Calculated properties

Sr2ZnAsN (P21/m) / r2SCAN / K_0: 56 GPa
HfV4O6 (Pnma) / r²SCAN+U / K_0: 165 GPa
V3CrGa2N2 (P3m1) / r2SCAN / K_0: 161 GPa
AlBO3 (C2/c) / r2SCAN / K_0: 266 GPa [experiment: AlBO3 (R-3c): bulk modulus 207.2 GPa (synchrotron powder XRD in a diamond anvil cell at room temperature)]